When CrB-type strontium monosilicide is calculated with GGA-PBE, the lowest ω_opt(Γ) (< 0 if imaginary) is 107.3 cm^-1. We ran LDA on orthorhombic ordered Cd₀.₅Zn₀.₅Se₀.₅Te₀.₅ (space group No. 25) (under biaxial strain of +2% in the (001) plane, other dimensions fixed) (remark: without LO-TO splitting) and found that its top zone-centre optical mode is 180 cm^-1. When rhombohedral Sc₆InN₇ (scandium indium nitride) (space group No. 166) ((0001)-plane biaxial strain: +1.5%) is calculated with GGA-PBEsol, the E_strained − E_unstrained is 7.189 meV per atom and the mean in-plane stress (negative in compression) is 6.812 GPa. We ran r²SCAN on trigonal Co-Ag-Al compound CoAgAl (space group No. 156) and found that its magnetic moment is 0.5 Bohr magnetons per atom. When hexagonal MoNbN₂Br₂ (space group No. 187) is calculated with r²SCAN, the calculated energy band gap is 0.0 eV. When rhombohedral Co₃AsO₄F₃ (space group No. 146) is calculated with PBE+U, the a is 13.12 angstrom and the c-axis length is 3.650 angstrom. When hexagonal Sc₂AgSnN₄ (scandium silver tin nitride) (space group No. 187) is calculated with vdW-DF-C09, the average DOS within approximately ±0.2 eV of the Fermi level is 0.280 states/eV per atom. We ran LDA on trigonal S (elemental sulfur) (space group No. 154) (remark: doubtful: it relaxed to a cell whose proportions differ from the given one's by over 8%) and found that its V/N is 21 A^3/atom. In experiments on S (Fddd), the volume is 25.76 Å³/atom (298 K, diffraction). When W4Se5Te3 (space group P3m1) (-2.25% uniaxial strain along [1-100]) is calculated with GGA-PBE (remark: doubtful: the gap is so narrow that the bands may be inverted), the hole conductivity effective mass (directional harmonic mean) is 1.234 m_e. When tetragonal ordered Sn₀.₂₅Si₀.₂₅Ge₀.₅ (space group No. 122) (uniaxial strain ε = +2% along [001]) is calculated with r²SCAN, the E_strained − E_unstrained is 2.697 meV per atom and the stress along the uniaxial loading direction (positive for tension) is 1.837 GPa. When orthorhombic Sc₇YN₈ (scandium yttrium nitride) (space group No. 65) is calculated with PET-OMAD-S (machine-learned potential), the lowest ω_opt(Γ) (< 0 if imaginary) is 163.3 cm^-1. When monoclinic Ba₂NiZn₂F₁₀ (barium nickel zinc fluoride) (space group No. 12) is calculated with PBE+U, the E_form is -3.2 eV atom⁻¹. When trigonal Al₂GaPAs₂ (space group No. 156) ((0001)-plane biaxial strain: +0.75%) is calculated with GGA-PBE, the strain perpendicular to the (0001) plane is -0.347 %. We ran GGA-PBEsol on orthorhombic HfPtSi (hafnium platinum silicide) (space group No. 62) ((001)-plane biaxial strain: -1%) and found that its E_strained − E_unstrained is 3.713 meV per atom and its mean in-plane stress (negative in compression) is -3.777 GPa. When tetragonal ordered GaP₀.₇₅As₀.₂₅ (space group No. 115) is calculated with r²SCAN (remark: without LO-TO splitting), the top zone-centre optical mode is 382 cm^-1. When trigonal Ge₂SbGaTe₅ (space group No. 156) ((0001)-plane biaxial strain: -0.75%) is calculated with LDA, the average DOS within approximately ±0.2 eV of the Fermi level is 0.308 states/eV per atom. We ran GGA-PBE on orthorhombic CuInO₂ (copper indium oxide) (space group No. 33) and found that its calculated energy band gap is 0.5 eV. When orthorhombic Mn-Fe-Co-Ni compound Mn₂FeCo₃Ni₆ (space group No. 25) ((001)-plane biaxial strain: +1.6%) is calculated with r²SCAN, the magnetic moment is 1.7 Bohr magnetons per atom. We ran PET-OMAD-S (machine-learned potential) on orthorhombic PbTa₂O₆ (lead metatantalate) (space group No. 62) (uniaxial strain ε = +1.6% along [001]) and found that its V/N is 13 A^3/atom. When tetragonal WGeSi (space group No. 107) ((001)-plane biaxial strain: -3%) is calculated with PET-MAD-S 1.6 (machine-learned potential), the E_strained − E_unstrained is 35.74 meV per atom and the mean in-plane stress (negative in compression) is -14.56 GPa. We ran GGA-PBE on trigonal Mo₂ReS₆ (molybdenum rhenium sulfide) (space group No. 156) and found that its magnetic moment is 0.1 Bohr magnetons per atom. When Mg2LaNi9 (space group R-3m) is calculated with optB88-vdW, the average DOS within approximately ±0.4 eV of the Fermi level is 0.995 states/eV per atom and the maximum site-projected spin moment is 0.213 μ_B. When orthorhombic SrAl₂PbO₆ (strontium aluminum lead oxide) (space group No. 44) is calculated with MACE-MPA-0 (machine-learned potential), the lowest ω_opt(Γ) (< 0 if imaginary) is -86.92 cm^-1. When a nanosheet of SnCdSe₂ (tin cadmium selenide) (uniaxial ε = +1.5% along the shortest lattice translation) is calculated with r2SCAN+D3(BJ), the hole conductivity effective mass (directional harmonic mean) is 0.691 m_e, the E_strained − E_unstrained is 1.056 meV per atom and the uniaxial stress (tension positive) is 0.434 N/m.